Simulation summary

| Formula | Symmetry | Case | Theory | Remark | Result | experiment |
|---|---|---|---|---|---|---|
| Ba₃HfZr₂O₉ | P3̄m1, no. 164 | - | HSE06 | - | lowest ω_opt(Γ) (< 0 if imaginary) 85.78 cm^-1 | - |
| HfRhCo₄ | F4̄3m, no. 216 | on the lattice of NbRhCo4 | HSE06 | - | total magnetic moment per atom 1.24 μB per atom | - |
| Ti₂N₂O | I4/mmm, no. 139 | - | HSE06 | - | formation energy from the elements -2.11 eV per atom | - |
| beta-Si₃N₄ | - | - | HSE06 | - | calculated bandgap 5.79 eV | Si3N4 (amorphous): band gap = 5.0 eV (approximate value) |
| RuAl₂ | I4/mmm, no. 139 | -2.25% uniaxial strain along [110], other dimensions held | PBEsol | - | lowest ω_opt(Γ) (< 0 if imaginary) 260.5 cm^-1 | - |
| CuAu₂AsSe₄ | I4̄2m, no. 121 | - | rVV10 | doubtful: it includes the strain energy of another functional's geometry | formation energy from the elements 0.05 eV per atom | - |
| Cs₂SrMnI₄Br₂ | I4/mmm, no. 139 | - | HSEsol | - | electron band mass 0.41 mₑ | - |
| Pt4NbW3 | I4/mmm | - | PBEsol | doubtful | DOS within ~0.2 eV of EF 0.692 states/eV per atom | - |
| GaPOS₃ | P1, no. 1 | - | PBEsol | - | lowest ω_opt(Γ) (< 0 if imaginary) 88.06 cm^-1; mean electronic dielectric constant ε∞ 4.995; long-wavelength index of refraction (isotropic average) 2.235 | - |
| Cd₃ZnS₃Te | R3m, no. 160 | - | LC-ωPBE | without LO-TO splitting | top zone-centre optical mode 297 cm^-1 | - |
| BaScAu₂ | P4/mmm, no. 123 | - | HSE12s+SOC | - | calculated bandgap 0.00 eV | - |
| In₂Al₂AsSb₃ | P3m1, no. 156 | - | PET-OMAD-S (machine-learned potential) | - | isotropic shear modulus μ (Hill approximation) 23.35 GPa; modulus of elasticity (Hill average) 60.29 GPa; elastic tensor component C11 80.48 GPa; elastic tensor component C12 34.84 GPa; elastic tensor component C13 26.63 GPa; elastic tensor component C33 95.76 GPa | - |
| Ag2ZnI4 | P-42m | - | r2SCAN | - | calculated density 5.119 g/cm3; mean nearest-neighbour distance 2.695 angstrom; lattice parameter a 6.469 angstrom; unit-cell parameter c 6.113 angstrom; mean distance d_avg of the 4 nearest atoms from the Zn site 2.636 angstrom | - |
| ordered SrBr₀.₇₅Cl₁.₂₅ | Pm, no. 6 | - | HSE06 | - | average volume per atom 32.7 Å³ per atom | - |
| Se | P2₁, no. 4 | - | PET-MAD-S 1.6+D3(BJ) (machine-learned potential) | doubtful | average volume per atom 28.5 Å³ per atom | Se (P21/c): volume = 30.28 Å³/atom (diffraction) |
| AlSiTe3 | C2/m | +0.5% biaxial strain in the (001) plane | rVV10 | without LO-TO splitting | top zone-centre optical mode 467 cm^-1 | - |